compound & symmetry & case & expt. & method & remark & result \\
\hline
C5H5Cl3Ti & P21/m & at 2 GPa & - & DD-RSH-CAM & - & theoretical Eg (direct) 5.336 eV \\
Mn4PdNi & Amm2, no. 38 & - & - & MACE-MPA-0 (machine-learned potential) & - & softest optical mode frequency at q = 0 (negative if unstable) 80.52 cm-1 \\
RbPbCl3 (rubidium lead trichloride) & R-3, no. 148 & - & - & PBEsol+D3 & - & theoretical bandgap 3.54 eV \\
Sr2CoB2O6 & C2/m, no. 12 & - & - & PBEsol+SOC & - & average DOS within approximately ±0.4 eV of the Fermi level 0.353 states/eV per atom; largest single-site spin moment (m_max) 2.571 μB; magnitude of the largest atomic orbital magnetic moment 0.253 μB \\
NaCdF3 & R3c & - & - & vdW-DF3-opt2 & - & theoretical bandgap 3.42 eV \\
hcp palladium & P63/mmc, no. 194 & - & Pd (Fm-3m): volume = 14.75 Å³/atom (diffraction) & GFN1-xTB (tight binding) & - & volume per atom 15.9 Å3/atom \\
Sc3RuIr2Al3 & P-62m, no. 189 & -3.6% [0001] uniaxial strain, lateral dimensions fixed & - & vdW-DF3-opt1 & - & average DOS within approximately ±0.2 eV of the Fermi level 0.766 states/eV per atom; strain energy per atom 12.32 meV per atom; tension-positive uniaxial stress -6.944 GPa \\
Cd3PbS3Se & P4/mmm, no. 123 & - & - & WC & - & average DOS within approximately ±0.2 eV of the Fermi level 0.149 states/eV per atom \\
Co2Ga2Ge & P-3m1 & +2% biaxial strain in the (0001) plane, other dimensions held & - & BLYP & - & average DOS within approximately ±0.2 eV of the Fermi level 0.711 states/eV per atom \\
Be3CdHg3S7 & R3m & +1% uniaxial strain along [0001] & - & DFT (r2SCAN) & - & unit-cell parameter a 3.796 Å; c-axis lattice parameter 69.44 Å; crystal density 5.553 g/cm3; average nearest-neighbor distance ⟨dNN⟩ 2.271 Å; shortest Hg–neighbor distance in the first coordination shell 2.464 Å; maximum distance from Hg to its first-shell neighbors 2.552 Å \\
CaIn2BaCl6 & R3 & - & - & hybrid DFT (HSE06) & - & ΔHf -1.90 eV per atom \\
Li2PbF6 (lithium hexafluoroplumbate) & P-31m, no. 162 & - & - & mTASK & - & me* 1.40 mₑ \\
HfVO4 & P-421m, no. 113 & - & - & TPSS & - & magnetic moment 0.17 μB/atom \\
Ti4Mn2Rh4Au2Al3Ga & Fmm2, no. 42 & - & - & DFT (r2SCAN) & - & maximum distance from Al to its first-shell neighbors 3.347 Å \\
B19 VPt & Pmma & at 2.5 GPa & - & DFT (r2SCAN) & - & average DOS within approximately ±0.2 eV of the Fermi level 0.954 states/eV per atom; ⟨vF⟩ 3.292 10⁵ m/s \\
Cd2HgZnTe4 & Pm, no. 6 & - & - & MACE-MPA-0 (machine-learned potential) & without LO-TO splitting & ω_max(Γ) 154 cm-1 \\